DFT results

Measurements on YTaO4 (phase not stated) find an optical gap of 5.2 eV (luminescence excitation spectrum). HSEsol gives yttrium tantalate in #31 a theoretical widest band gap in the vicinity of the Fermi level of 4.725 eV and a theoretical HOMO-LUMO gap of 4.725 eV.
As measured, undoped Ag2CO3 (monoclinic, P21/m) has a band gap of 2.5 eV. HSE06 predicts that a Fe_Ag center in silver(I) carbonate in #11 (substitution level 1/12) (remark: doubtful: the moment doesn't fit the electron count, so bands are partly filled on this k-mesh) has a theoretical widest band gap in the vicinity of the Fermi level of 1.369 eV, a theoretical HOMO-LUMO gap of 0.000 eV, a total spin moment m_s of the cell of 3.5 μ_B and a largest local magnetic moment (spin contribution) of 3.513 μ_B.
Experiment gives undoped AlP (F-43m) a band gap of 2.45 eV (300 K). HISS gives Br substituting for P in zinc-blende AlP in F-43m (3.7% Br) a theoretical widest band gap in the vicinity of the Fermi level of 2.582 eV.
DD-PBE0 gives a V_Br (q = 0) center (site 1 of 2) in K₂SrSnBr₆ in #146 (30-atom simulation cell) (remark: doubtful) a theoretical widest band gap in the vicinity of the Fermi level of 2.690 eV.
HSE06 predicts that a V_Te (q = 0) center in Ge₂SeTe in #160 (28-atom simulation cell) has a theoretical widest band gap in the vicinity of the Fermi level of 0.216 eV and a theoretical HOMO-LUMO gap of 0.216 eV.
As measured, undoped PbSe0.5Te0.5 (alloy, Fm-3m) has a band gap of 0.3 eV (300 K, optical gap). PBEsol predicts that a Sb_Te center (site 2 of 3) in Pb₂SeTe in #6 (substitution level 1/6) has a theoretical widest band gap in the vicinity of the Fermi level of 0.257 eV and a theoretical HOMO-LUMO gap of 0.000 eV.
Experiment gives undoped SiO2 (amorphous, fused silica) a band gap of 9.0 eV (298 K). HSE06 predicts that a Pd_Si center in β-cristobalite silicon dioxide in #122 (substitution level 1/16) has a theoretical widest band gap in the vicinity of the Fermi level of 2.894 eV, a theoretical HOMO-LUMO gap of 2.538 eV, a total spin moment m_s of the cell of 2 μ_B and a largest local magnetic moment (spin contribution) of 0.842 μ_B.
HSE06 gives Cs₃RbCu₂P₂ in #6 a theoretical widest band gap in the vicinity of the Fermi level of 1.517 eV and a theoretical HOMO-LUMO gap of 1.517 eV.
SOGGA11 predicts that BaSrSi in #62 has a theoretical widest band gap in the vicinity of the Fermi level of 0.206 eV and a theoretical HOMO-LUMO gap of 0.206 eV.
r2SCAN gives a Ba_Rb center in RbCdZrF₇ in #63 (substitution level 1/4) a theoretical widest band gap in the vicinity of the Fermi level of 5.705 eV and a theoretical HOMO-LUMO gap of 0.000 eV.
Experimentally, GaP0.75As0.25 (alloy, F-43m) has a band gap of 2.12 eV (300 K, indirect, single-crystal epitaxial film, optical measurement). TPSSh predicts that Ga4P3As in Cc has a theoretical widest band gap in the vicinity of the Fermi level of 1.831 eV and a theoretical HOMO-LUMO gap of 1.831 eV.
DD-RSH-CAM predicts that an Au_B center in copper(I) tetracyanoborate in #215 (substitution level 1/4) has a theoretical widest band gap in the vicinity of the Fermi level of 5.344 eV and a theoretical HOMO-LUMO gap of 5.344 eV.
Experiment gives undoped SnS2 (2H polytype, hexagonal layered, P-3m1) a band gap of 2.25 eV (single crystal, 300 K, FTIR optical absorption). B3PW91 predicts that B substituting for Sn in 2H-SnS2 in P-3m1 (1 in 9) has a theoretical widest band gap in the vicinity of the Fermi level of 1.241 eV, a theoretical HOMO-LUMO gap of 0.798 eV, a total spin moment m_s of the cell of 1 μ_B and a largest local magnetic moment (spin contribution) of 0.231 μ_B.
r2SCAN gives a Zn_Ga center in GaAl₂Sb₃ in #3 (substitution level 1/4) a theoretical widest band gap in the vicinity of the Fermi level of 0.925 eV and a theoretical HOMO-LUMO gap of 0.000 eV.
HSE06 gives a Ge_Si center (6-fold site) in BaSi₄O₉ in #188 (substitution level 1/8) a theoretical widest band gap in the vicinity of the Fermi level of 6.098 eV and a theoretical HOMO-LUMO gap of 6.098 eV.
SCAN gives Al8PAs5Sb2 in Pm a theoretical widest band gap in the vicinity of the Fermi level of 1.107 eV and a theoretical HOMO-LUMO gap of 1.107 eV.
Experiment gives WO3 (P6/mmm) a band gap of 2.81 eV (nanostructure, UV-vis diffuse reflectance). r2SCANh predicts that Cu substituting for W in hexagonal WO3 in P6/mmm (11.1% Cu) has a theoretical widest band gap in the vicinity of the Fermi level of 0.399 eV, a theoretical HOMO-LUMO gap of 0.000 eV, a total spin moment m_s of the cell of 5 μ_B and a largest local magnetic moment (spin contribution) of 1.210 μ_B.
Measurements on In2Ga3N5 (alloy, P63mc) find a band gap of 2.05 eV (film, optical transmission). LDA gives an As_N center (site 2 of 3) in In₂Ga₃N₅ in #119 (substitution level 1/25) a theoretical widest band gap in the vicinity of the Fermi level of 0.305 eV and a theoretical HOMO-LUMO gap of 0.305 eV.
DSH gives a V_Cd (q = 0) center (site 4 of 4) in Cd₆Se₅Te in #25 (24-atom simulation cell) a theoretical widest band gap in the vicinity of the Fermi level of 1.385 eV and a theoretical HOMO-LUMO gap of 0.000 eV.
r2SCAN+rVV10 predicts that a Se_S (q = 0) center (site 1 of 5) in Mo₃S₅Se in #156 (36-atom simulation cell) has a theoretical widest band gap in the vicinity of the Fermi level of 0.806 eV and a theoretical HOMO-LUMO gap of 0.806 eV.
HSE06 gives AgHg₂InS₄ in #121 a theoretical widest band gap in the vicinity of the Fermi level of 0.869 eV and a theoretical HOMO-LUMO gap of 0.869 eV.
HSE06 gives a Se_O center (3-fold site) in ZnMn₂SnO₆ in #146 (substitution level 1/24) a theoretical widest band gap in the vicinity of the Fermi level of 0.568 eV, a theoretical HOMO-LUMO gap of 0.000 eV, a total spin moment m_s of the cell of 32 μ_B and a largest local magnetic moment (spin contribution) of 4.114 μ_B.
HSE06 predicts that a Ge_Hg center in Cu₂HgSiS₄ in #31 (substitution level 1/4) has a theoretical widest band gap in the vicinity of the Fermi level of 1.795 eV and a theoretical HOMO-LUMO gap of 1.795 eV.
DD-PBE0 predicts that Cd₅ZnS₂Te₄ in #156 has a theoretical widest band gap in the vicinity of the Fermi level of 0.996 eV and a theoretical HOMO-LUMO gap of 0.996 eV.